## Ag2PbGeO4 (P-6m2, #187)
GGA-PBEsol results
cell volume per atom: 15.6 Å3/atom

## LuZrBi (P4/nmm, #129)
GGA-PBEsol results
cell volume per atom: 24.8 Å3/atom

## Ag2CaBr4 (C2/m, #12)
PET-OMAD-S (machine-learned potential) results
cell volume per atom: 28.8 Å3/atom

## W2In2C (P63/mmc)
GGA-PBEsol results
cell volume per atom: 16.4 Å3/atom

## Cr3Si-type Nb3Si, (001)-plane biaxial strain: -2.25%
GGA-PBEsol results
cell volume per atom: 15.7 Å3/atom
observed: unstrained Nb3Si (Pm-3m): volume = 18.79 Å³/atom (diffraction)

## Ga4AlAs3Sb2 (Imm2, #44), (100)-plane biaxial strain: +1.5%
GGA-PBEsol results
cell volume per atom: 25.5 Å3/atom

## Sr2SnIrO6 (C2/m, #12)
r²SCAN results
cell volume per atom: 12.8 Å3/atom

## GaAlPAs (P3m1), -1.5% biaxial strain in the (0001) plane
GGA-PBEsol results
cell volume per atom: 21.0 Å3/atom

## C16H11ClO (P1, #1), uniaxially strained by +2.25% along [010]
PET-OMat-S+D3(BJ) (machine-learned potential) results
cell volume per atom: 10.0 Å3/atom
observed: unstrained C16H11ClO (P1): volume = 10.22 Å³/atom (100 K, diffraction)

## CrRh4RuAl2 (P4/mmm, #123)
GGA-PBEsol results
cell volume per atom: 13.3 Å3/atom

## LaYMn4Si4 (Cmmm, #65)
r2SCAN+rVV10 results
cell volume per atom: 16.5 Å3/atom

## SrSnZnSb2 (Cmc21, #36)
r²SCAN results
cell volume per atom: 29.9 Å3/atom

## NbS2 (R3m, #160)
GFN1-xTB (tight binding) results
remark: doubtful: it relaxed to a cell whose proportions differ from the given one's by over 8%
cell volume per atom: 15.5 Å3/atom

## Pb3Ti2O5F4 (I4/mmm, #139), 4 GPa
r²SCAN results
cell volume per atom: 12.5 Å3/atom

## wolframite-type GaTaO4
PET-OMAD-S (machine-learned potential) results
cell volume per atom: 10.6 Å3/atom

## CrAu5 (Cmmm, #65)
GGA-PBEsol results
cell volume per atom: 16.9 Å3/atom

## In3Ga4SbAs6 (R3m, #160)
r²SCAN results
cell volume per atom: 26.1 Å3/atom

## MnFeCo2Ni4 (Pmm2, #25), (001)-plane biaxial strain: -4.5%
r²SCAN results
cell volume per atom: 10.7 Å3/atom

## Hf8Si (I4/mmm, #139)
HSE12 results
cell volume per atom: 21.5 Å3/atom

## AuIn2 (Fm-3m)
PET-MAD-S 1.6 (machine-learned potential) results
cell volume per atom: 23.7 Å3/atom
observed: volume = 22.91 Å³/atom (diffraction)

## Hf4MoIr3 (I4/mmm, #139)
rev-vdW-DF2 results
cell volume per atom: 17.3 Å3/atom

## Co7CuNi2 (P3m1, #156)
r²SCAN results
cell volume per atom: 10.7 Å3/atom

## InS (Pnnm, #58)
GGA-PBEsol results
remark: doubtful: it relaxed to a cell whose proportions differ from the given one's by over 8%
cell volume per atom: 23.0 Å3/atom
observed: volume = 23.29 Å³/atom (diffraction)

## Sn6GeSi5 (P3m1, #156), (11-20)-plane biaxial strain: -0.75%
r²SCAN results
cell volume per atom: 27.1 Å3/atom